Simulation summary

Within DFT-PBE, Cs3TlSn4 (Ama2) is found to have a theoretical min. direct gap of 1.05 eV. LuPdAl (P-62m) was studied in DFT-PBEsol, where its D_calc equals 9.20 g/cm³ and its D(EF) equals 0.62 per eV per atom. Ba3Ce4O9 (R3) was studied in DFT-r2SCAN, where its bulk modulus K equals 88 GPa. NaZrS2 (P63/mmc) was studied in DFT-r2SCAN, where its theoretical electronic band gap equals 0.0 eV. Hf3Os3Si2As (P-6) was studied in DFT-r2SCAN, where its net magnetization equals 0.0 μB/atom. RbAs (P212121) (start: r²SCAN) was studied in G0W0@r2SCAN, where its lowest direct QP gap from one-shot GW starting from r2SCAN equals 1.67 eV and its direct QP gap minus fundamental QP gap (G_0W_0 from r2SCAN) equals 0.00 eV. HgAu2S2 (P41212) was studied in DFT-HSE06, where its theoretical min. direct gap equals 1.76 eV. Within DFT-r2SCAN, Mn6FeGaN2 (Fm-3m) is found to have a highest magnetic moment on any atom of 3.03 Bohr magnetons, a saturation magnetization of 0.00 T, an absolute value of the spin polarization at EF of 0.0 % and an energy change from FM to the most stable non-FM ordering of -10 meV per magnetic atom. Within DFT-r2SCAN, Mg5Ag (P6322) is found to have a heat of formation of 0.0 eV per atom. Within PBEsol, harmonic, SrAgAs (P63/mmc) (element: Sr) is found to have a PBEsol rms displacement of Sr along one axis at 298 K of 0.103 angstrom. Ti2Al (P63/mmc) was studied in DFT-PBEsol, where its D_calc equals 4.22 g/cm³ and its D(EF) equals 1.09 per eV per atom. Within PBE linear response, mean field, MnCoB (P-62m) (transition: Curie) is found to have a TC^MFA (linear response) of 1504 K. Within DFT-r2SCAN, RbTl2AlF6 (Immm) is found to have a net magnetization of 0.0 μB/atom. β-zirconium nitride iodide was studied in rev-vdW-DF2, where its net magnetization equals 0.0 μB/atom. Ba2PtI2 (P-3m1) (no spin) was studied in r2SCAN+rVV10, where its heat of formation equals -1.4 eV per atom. Ti2W3HgF2 (C2/m) was studied in the learned potential PET-MAD, at its own relaxed structure and not DFT's, where its volume after relaxation with a machine learning potential equals 15.85 Å³/atom, its ML-potential energy of formation for structures optimised with the same potential equals -1.182 eV per atom and its machine-learned force field energy above the hull of competing phases at MLFF-optimised geometries equals 100 meV/atom. Within r2SCAN+rVV10, NaSbSe2 (Fd-3m) is found to have a D_calc of 4.98 g/cm³, an energy relative to the most stable decomposition products of 27 meV/atom and a cohesive energy Ec of 3.06 eV per atom. Measurements on NaSbSe2 (β, NaCl type, high-temperature modification, Fm-3m) find a density of 4.68 g/cm³ (directly measured, not X-ray density). Rb9Mn2Se4Cl5 (I4/mmm) was studied in r2SCAN+rVV10, where its highest magnetic moment on any atom equals 4.22 Bohr magnetons, its saturation magnetization equals 0.00 T and its energy change from FM to the most stable non-FM ordering equals -135 meV per magnetic atom. Within DFT-r2SCAN, NaCuP (P63/mmc) (no spin) is found to have an atomic volume of 19 Å³/atom. γ-lithium beryllium silicate was studied in DFT-r2SCAN, where its D_calc equals 2.65 g/cm³, its energy relative to the most stable decomposition products equals 7 meV/atom and its cohesive energy Ec equals 5.70 eV per atom. Measurements on Li2BeSiO4 (liberite, Pc) find a density of 2.69 g/cm³ (measured specific gravity). Within DFT-r2SCAN, Ta2Os5IrB (P4/nmm) is found to have an atomic volume of 14 Å³/atom. Within r2SCAN0, SiO2 (Pn-3m) is found to have an atomic volume of 9 Å³/atom. In experiments on SiO2 (P3221), the volume is 12.55 Å³/atom (diffraction). Within DFT-PBE, V3Re5 (Cmmm) is found to have a bulk modulus K of 305 GPa. Ba3Cd2O3S2 (R3m) was studied in r2SCAN+rVV10, where its heat of formation equals -2.1 eV per atom. Cr3RuO6(OH)2 (C2/m) was studied in DFT-r2SCAN, where its net magnetization equals 0.4 μB/atom. H5As3O10 (triarsenic acid) (P1) was studied in DFT-r2SCAN, where its atomic volume equals 12 Å³/atom. When H5As3O10 (P-1) is measured, the volume is 10.29 Å³/atom (diffraction). NaMnF4 (P21/c) was studied in r2SCAN+U+rVV10, where its D_calc equals 3.37 g/cm³ and its energy relative to the most stable decomposition products equals -25 meV/atom. TaFeC (P4/nmm) was studied in DFT-r2SCAN, where its highest magnetic moment on any atom equals 2.66 Bohr magnetons, its saturation magnetization equals 0.00 T, its absolute value of the spin polarization at EF equals 0.0 % and its energy change from FM to the most stable non-FM ordering equals -11 meV per magnetic atom. Within DFT-r2SCAN, Y2MnIrO6 (P21/c) is found to have a net magnetization of 0.0 μB/atom. Within r2SCAN+U, Fe6O5Cl8 (Cm) is found to have a net magnetization of 0.0 μB/atom. CsFeO2 (Pnma) was studied in DFT-r2SCAN, where its net magnetization equals 0.0 μB/atom. Mn2OSe (I-42d) was studied in BEEF-vdW, where its heat of formation equals -1.1 eV per atom.